Computed values

crystal & symmetry & theory & result & lab value \\
\hline
chalcopyrite copper indium sulfide & I-42d & DFT-PBE & V/N 21.9 Å³ per atom & volume 21.04 Å³/atom (diffraction) \\
rock-salt rubidium iodide & Fm-3m & r2SCAN+D3 & sound velocity, longitudinal 2.36 km s⁻¹; shear-wave speed 1.28 km s⁻¹; ΘD 107 K & longitudinal speed of sound 2.24 km/s (298 K), transverse speed of sound 1.2 km/s (at 298 K), Debye temperature 103 K (from elastic constants) \\
sylvanite AuAgTe4 & - & r2SCANh, Reuss's bound, as under hydrostatic pressure & bulk modulus K 30 GPa & bulk modulus 41.1 GPa (low-pressure monoclinic P2/c, single crystal, 300 K, high-pressure XRD) \\
YAl2 & Fd-3m & r2SCAN+D3 & V/N 19.9 Å³ per atom & - \\
wurtzite zinc oxide & - & DFT-r2SCAN & V/N 11.8 Å³ per atom & volume 11.90 Å³/atom (298 K, diffraction) \\
TiLi2GeO5 & P4/nmm & B3LYP & calculated min. direct gap 6.00 eV & - \\
rhombohedral Bi & R-3m & DFT (LDA) & G_iso 19.8 GPa; effective isotropic Young modulus Y 51.6 GPa; polycrystalline Poisson's ratio ν 0.302; elastic stiffness c11 88.7 GPa; elastic stiffness c12 27.9 GPa; elastic stiffness c13 30.7 GPa & shear modulus 12 GPa (static), Young's modulus 31.7 GPa (in tension), Poisson's ratio 0.33 (polycrystal, 295 K), C11 63.7 GPa (trigonal, single crystal, 298 K, adiabatic), C12 24.9 GPa (trigonal, single crystal, 298 K, adiabatic), C13 24.7 GPa (single crystal, ultrasonic pulse echo) \\
cubic magnesium germanide & - & r2SCANh & lattice parameter along the a axis 6.356 angstrom & a = 6.385 Å (antifluorite) \\